DFT results

compound & symmetry & case & functional & remark & result & measured \\
\hline
Mg3GeO4 & Cm & at 9 GPa & HSE06@PBE & - & theoretical VBM–CBM gap 3.29 eV & - \\
demicheleite-(Cl) (bismuth sulfide chloride) & - & at 6 GPa & HSE06 & - & theoretical VBM–CBM gap 2.30 eV & BiSCl (SbSI type, Pnma) at ambient pressure: band gap = 1.89 eV \\
1T-HfSe2 & P-3m1 & - & rev-vdW-DF2 & - & theoretical VBM–CBM gap 0.34 eV & band gap = 1.22 eV (CdI2-type layered hexagonal, single crystal, 300 K, optical absorption) \\
Pb2ZrTiO6 & Pmm2 & +1% biaxial strain in the (001) plane & PBE & - & atomic volume 14.4 Å3/atom & - \\
orthorhombic TiSi$_{2}$O$_{6}$ & C222, No. 21 & biaxially strained by -0.75% in the (001) plane & PBEsol & - & maximum distance from Ti to its first-shell neighbors 1.799 Å; perpendicular strain ε$_{⊥}$ along the (001) normal 0.956 % & - \\
rhombohedral TaSi$_{6}$C$_{7}$ & R3m, No. 160 & - & PBE & - & mean density of states in a window of roughly ±0.4 eV centred on E$_{F}$ 0.155 states/eV per atom & - \\
monoclinic Bi$_{2}$Sb$_{2}$P$_{3}$I$_{3}$ & Cm, No. 8 & - & PBEsol & - & E$_{form}$ 0.07 eV atom⁻¹ & - \\
hexagonal AuZn & P6$_{3}$/mmc, No. 194 & - & PBEsol & - & lowest zone-center optical phonon frequency (negative if imaginary) 82.33 cm^-1 & - \\
orthorhombic ordered Hf$_{0.5}$Zr$_{0.5}$O$_{2}$ & Pmmn, No. 59 & biaxially strained by -2% in the (001) plane & GLLB-SC & - & directionally averaged hole effective mass (harmonic mean) 1.316 m₀ & - \\
L12 Ni$_{3}$Fe & - & - & PET-OMat-S (machine-learned potential) & - & atomic volume 11.0 Å3/atom & volume = 11.14 Å³/atom (diffraction) \\
hexagonal Ti$_{3}$Pt$_{3}$GeSi$_{2}$ & P$\bar{6}$, No. 174 & - & SevenNet-0 (machine-learned potential) & - & polycrystalline shear modulus in the Voigt-Reuss-Hill approximation 30.75 GPa; modulus of elasticity (Hill average) 87.01 GPa; elastic constant C$_{11}$ 236.2 GPa; elastic constant C$_{12}$ 162.6 GPa; elastic constant C$_{13}$ 143.5 GPa; elastic constant C$_{33}$ 187.4 GPa & - \\
orthorhombic FePtPdNi & Pmmm, No. 47 & biaxially strained by +0.75% in the (010) plane & LAK & - & mean density of states in a window of roughly ±0.2 eV centred on E$_{F}$ 0.530 states/eV per atom; Fermi velocity averaged over the Fermi surface 4.322 10⁵ m/s; electron spin polarization in an energy window around E$_{F}$ -61.09 %; largest on-site spin moment 3.480 Bohr magnetons & - \\
tetragonal ordered AlAs$_{0.5}$Sb$_{0.5}$ & P$\bar{4}$m2, No. 115 & at the lattice parameters of Ga$_{2}$AsSb & PBE+D3 & - & elastic constant C$_{33}$ 89.15 GPa; elastic constant C$_{44}$ 43.64 GPa; Poisson's ratio (Voigt–Reuss–Hill average) 0.257; isotropic aggregate V$_{P}$ 5.138 km/s; transverse sound velocity v$_{t}$ of the polycrystalline aggregate 2.940 km/s; Debye temperature Θ$_{D}$ from the average sound velocity 326.6 K & - \\
hexagonal NbVN$_{2}$ & P$\bar{6}$m2, No. 187 & - & WC & doubtful: it includes the strain energy of another functional's geometry & E$_{form}$ -1.30 eV atom⁻¹ & - \\
orthorhombic TiNb$_{2}$TaSi$_{4}$ & Pmm2, No. 25 & - & PBEsol & - & E$_{form}$ -0.44 eV atom⁻¹ & - \\
HfSSe & - & sheet, +3.2% uniaxial strain along a shortest lattice vector & r²SCAN & - & directionally averaged hole effective mass (harmonic mean) 0.218 m₀ & - \\
TiSe2 & - & sheet, +1.5% biaxial strain in its plane & PET-MAD-S 1.6 (machine-learned potential) & - & lowest zone-center optical phonon frequency (negative if imaginary) 42.33 cm^-1 & - \\
monoclinic EuNiGe & P2$_{1}$/c, No. 14 & - & PBE+U & - & atomic volume 21.3 Å3/atom & - \\
monoclinic SnGe$_{3}$Si$_{2}$N$_{8}$ & C2, No. 5 & - & mBJ & doubtful & directionally averaged hole effective mass (harmonic mean) 1.570 m₀ & - \\
HfNbO4 & No. 166 & ε_[0001] = +3.6%, uniaxial & r²SCAN & - & lattice parameter a 3.480 Å; lattice constant c 18.11 Å; density 8.795 g cm⁻³; mean NN distance 2.154 Å; minimum distance from Hf to its nearest neighbors 2.157 Å; maximum distance from Hf to its first-shell neighbors 2.252 Å & - \\
Pb3S2Se & P-3m1 & -1.6% biaxial strain in the (0001) plane & PET-MAD-S 1.6 (machine-learned potential) & - & ΔE vs. the undeformed cell 3.022 meV/atom; average in-plane stress (tensile positive) -1.097 GPa & - \\
rhombohedral ScAlO$_{3}$ (scandium aluminate) & R3c, No. 161 & - & r2SCAN+D3(BJ)-ATM & - & directionally averaged hole effective mass (harmonic mean) 1.109 m₀; polycrystalline shear modulus in the Voigt-Reuss-Hill approximation 111.4 GPa; modulus of elasticity (Hill average) 281.4 GPa; elastic constant C$_{11}$ 408.8 GPa; elastic constant C$_{12}$ 185.2 GPa & ScAlO3 (perovskite, Pnma): shear modulus = 140 GPa (isotropic aggregate value) \\
trigonal ordered In$_{0.5}$Ga$_{0.5}$N & P3m1, No. 156 & -1% [11$\bar{2}$0] uniaxial strain & PBEsol & - & atomic volume 13.3 Å3/atom & - \\
orthorhombic ScTaNb$_{2}$Mn$_{2}$ & Imm2, No. 44 & at 15 GPa & revPBE & - & theoretical VBM–CBM gap 0.00 eV & - \\